Computed values

crystal	symmetry	observed	method	bulk modulus B [GPa]
cubic GeTe	Fm-3m	GeTe (R3m): bulk modulus = 36.7 GPa (resonant ultrasound spectroscopy at room temperature)	r²SCAN+rVV10	54
CuZn₂AlSe₄	Cm	-	DFT (r2SCAN)	66
hexagonal BaAl₂O₄	P6₃	-	DFT (r2SCAN)	92
Mg₃MnTe₄	P-4m2	-	DFT (r2SCAN)	38
Ga₂SnTe	I-42d	-	r²SCAN+rVV10	47
ThB₄	P4/mbm	-	DFT (r2SCAN)	204
RbMg₄Sn₃	P4/mmm	-	DFT (r2SCAN)	38
CsSrH₃	Pm-3m	-	DFT (r2SCAN)	21
InSbSe	Pnma	-	r²SCAN+rVV10	19
PtAg₂	P-3m1	-	DFT (r2SCAN)	154
SrSiF6	Fm-3m	-	DFT (r2SCAN)	58
MnFeAl	P4/nmm	-	DFT (r2SCAN)	108
Ti₃Nb₂Mo	P2₁/m	-	DFT (r2SCAN)	152
Na₂VO₃	Pnma	-	r²SCAN+U	72
Mg₂Si₂As₃P	C2	-	DFT (r2SCAN)	69
tetragonal zircon BiVO₄	-	BiVO4 (C2/c): bulk modulus = 150 GPa	DFT (r2SCAN)	125
double perovskite Ca₂ScTaO₆	-	-	DFT (r2SCAN)	169
La3NiGe2	Pnma	-	DFT (r2SCAN)	56
AlB2-type CrB₂	-	bulk modulus = 228 GPa	DFT (r2SCAN)	227
PbSe3	P21/m	-	r²SCAN+rVV10	20
Sc₂O₂S	P6₃/mmc	-	r²SCAN+rVV10	154
rhombohedral Y₂Fe₁₇	R-3m	-	DFT (r2SCAN)	136
VNi15Sn4	P4/mmm	-	DFT (r2SCAN)	195
CePdSn	Pnma	-	DFT (r2SCAN)	82
Li₅Zr₃Se₈	R-3m	-	r²SCAN+rVV10	51
YHf₃N₄	P6₃/mmc	-	DFT (r2SCAN)	242
LiCuGe	P4/nmm	-	DFT (r2SCAN)	38
Dy₃AsS₂	Immm	-	DFT (r2SCAN)	96
fcc Al	-	bulk modulus = 75.5 GPa (293 K, 99.99% purity)	DFT (r2SCAN)	93
Fe₄Co₅	I4/mmm	-	DFT (r2SCAN)	202
Ti₄BeN₂	Cmcm	-	DFT (r2SCAN)	196
TaSe	R-3m	-	r²SCAN+rVV10	60